DFT results

| crystal | space group | case | method | volume [Å³/atom] | measured |
|---|---|---|---|---|---|
| Cu4BaAs2 | R-3m | - | r²SCAN | 17.9 | volume = 18.09 Å³/atom (diffraction) |
| WScN3 | R-3 | - | r²SCAN | 11.7 | - |
| CoThP | Pnma | - | r²SCAN | 18.2 | - |
| Cd3Te2Cl2 | I213 | - | r²SCAN+rVV10 | 28.4 | - |
| AcThB2C2 | P-1 | - | r²SCAN | 16.8 | - |
| RhAcN | P4/mmm | - | r²SCAN | 19.6 | - |
| Zn2Sb2O7 | Fd-3m | - | r²SCAN | 11.6 | - |
| PbVO3Br | Pca21 | - | r²SCAN+rVV10 | 16.4 | - |
| ScV4 | P4/nmm | no spin | GGA-PBE | 15.5 | - |
| Ru4FeSi5 | R-3m | - | r²SCAN | 12.0 | - |
| Li2MgTi2N4 | R-3m | - | r²SCAN | 9.2 | - |
| Ni5Al4As | P4/mmm | - | r²SCAN | 12.1 | - |
| Pd2YSi2 | I4/mmm | - | r²SCAN | 17.0 | - |
| HgWO4 (mercuric tungstate) | C2/c | - | r²SCAN | 13.7 | volume = 13.47 Å³/atom (295 K, diffraction) |
| GaNiLaGe2 | Imm2 | - | r²SCAN | 18.7 | - |
| CdMgK4O4 | C2 | - | r²SCAN | 18.2 | - |
| Ru2TiGe | Fm-3m | - | r²SCAN | 13.8 | - |
| CuKrI | P4/nmm | - | r²SCAN+rVV10 | 32.3 | - |
| Ce2BCN | Cmcm | - | r²SCAN+rVV10 | 14.4 | - |
| Si2P2S | P42/mnm | - | r²SCAN | 23.5 | - |
| double perovskite MgBa2TeO6 | - | - | r²SCAN | 13.5 | - |
| UPd3S4 | Pm-3n | - | r²SCAN+rVV10 | 18.4 | - |
| Hf9Sc2N12 | R-3m | - | r²SCAN | 11.8 | - |
| monoclinic gallium monotelluride | C2/m | - | HSE06+D3 | 28.5 | volume = 29.94 Å³/atom (diffraction) |